Simulation summary

| formula | space group | case | method | atomic volume [Å³ per atom] | lab value |
|---|---|---|---|---|---|
| NbAlSrBaO6 | F-43m | - | LDA | 11.8 | - |
| Mg2CoAl3 | P63/mmc | - | EAM (force field) | 17.4 | - |
| Au2CaSr | Amm2 | - | BEEF-vdW | 29.0 | - |
| Be5Pd | F-43m | - | OFR2 | 8.9 | - |
| NaNCO | R3m | 10 GPa | r2SCAN+rVV10 | 11.0 | NaNCO (R3m) at ambient pressure: volume 13.93 Å³/atom (diffraction) |
| VAs4 | C2/c | - | LDA | 18.5 | - |
| FeLaSi3 | I4mm | - | mBEEF | 16.5 | - |
| PtPdK4S4 | Cm | - | PET-OMat-S (machine-learned potential) | 25.6 | - |